First-principles data

Crystal  Symmetry  Case  observed  Method  Remark  Result
CoNi2Zn  P4/mmm  -  -  WC  -  formation energy -0.10 eV/atom
Ga₂In₄Se₃Te₃  #156  -  -  PET-MAD-S 1.6+D3(BJ) (machine-learned potential)  -  C44 9.43 GPa; Poisson's ratio νH in the Hill approximation 0.232
cubic BaFeO3  Pm-3m  -1.2% uniaxial strain along [001]  unstrained BaFeO3 (cubic perovskite, Pm-3m): saturation moment per atom 0.7 μB (powder, in a saturating field, magnetisation)  TPSS  -  magnetization M 0.71 Bohr magnetons per atom
VSi2  I4/mmm  -  VSi2 (P6422): volume 12.82 Å³/atom (diffraction)  LDA  -  atomic volume 12.3 Å³ per atom
CoNi  #221  -  -  GW (G0W0@PBE)  -  density of states N(E) averaged over approximately EF ± 0.2 eV 1.923 states/eV per atom; spin polarization near EF -81.83 %
carbon diselenide (CSe₂)  #205  -  -  PET-OMat-S+D3(BJ) (machine-learned potential)  -  relative total energy (P42/mnm phase taken as zero) -6.05 meV atom⁻¹
AuPd₂Pt  #123  +3% equibiaxial strain in (001)  -  LDA  doubtful  elastic strain energy 11.45 meV atom⁻¹
MgS₆SeZn₆  #160  +2% biaxial strain parallel to (0001), zero out-of-plane strain  -  PET-OMat-S+D3(BJ) (machine-learned potential)  -  elastic strain energy 8.388 meV atom⁻¹; average in-plane normal stress (+ tensile, − compressive) 3.146 GPa
InMn₅  #65  ε_[010] = +2%, uniaxial  -  BEEF-vdW  -  density of states N(E) averaged over approximately EF ± 0.2 eV 0.981 states/eV per atom; spin polarization near EF -0.97 %; maximum site-projected spin moment 3.117 μB
GeHfN₂O  #9  -1% equibiaxial strain in (001)  -  PBEsol  -  atomic volume 16.8 Å³ per atom
Ni3In2  P-3m1  -  -  PET-OMat-S (machine-learned potential)  -  bulk modulus 110 GPa
Fe₄GaSc  #216  noncollinear tetrahedral spin configuration  -  r2SCAN  doubtful  energy referenced to the calculation started from parallel spins 268.9 meV per Fe atom